Calculated properties

In2TeSe, isolated sheet / DFT (r2SCAN) (remark: doubtful: it includes the strain energy of another functional's geometry) / formation enthalpy -0.54 eV per atom
HfTiSiGe (Pm) / DFT (r2SCAN) / electronic density of states near the Fermi level (within about 0.4 eV) 0.330 states/eV per atom
MoGeSi (Cmcm) / DFT (r2SCAN) / calculated bandgap 0.00 eV
GaAl2PAs2 (Imm2) / DFT (PBE) / formation enthalpy -0.47 eV per atom
InGaP2 (Pmc21), (1,1) superlattice / DFT (LDA) / electron band mass 0.09 mₑ; vs measured: InGaP2 (alloy, F-43m): electron mass 0.092 m_e (film, optically detected cyclotron resonance)
Ti4Ta2AlCrC4 (P-6m2), (1,1) superlattice / PET-OMat-S (machine-learned potential) / cell volume per atom 12.8 A^3/atom
TiSiS4 (Cmmm) / DFT (PBEsol) / cell volume per atom 17.8 A^3/atom
KTlPb2I6 (Amm2), (1,1) superlattice / MACE-MPA-0 (machine-learned potential) / max. Γ phonon freq. (computed cell) 109.7 cm⁻¹